AlSbTeZn [No. 160] | r2SCAN+rVV10 | formation energy: -0.38 eV/atom
chalcopyrite As₂CdSi | HSE06 hybrid DFT | calculated smallest direct gap: 1.43 eV | calculated Eg (with SOC): 1.38 eV | density: 5.03 g/cm^3 | energy relative to competing phases: -42 meV/atom; vs experiment: band gap = 1.55 eV (chalcopyrite, 298 K, direct), band gap = 1.6 eV, density = 5.12 g/cm³ (chalcopyrite, X-ray density, X-ray diffraction)
AlB2-type B₂Mn | r2SCAN meta-GGA | atomic volume: 7.9 Å3/atom; vs experiment: volume = 7.93 Å³/atom (diffraction)
Ca2PbSnTe4 [P4/mmm] | r2SCAN+rVV10 | density: 5.81 g/cm^3 | energy relative to competing phases: 10 meV/atom | E_coh: 3.75 eV/atom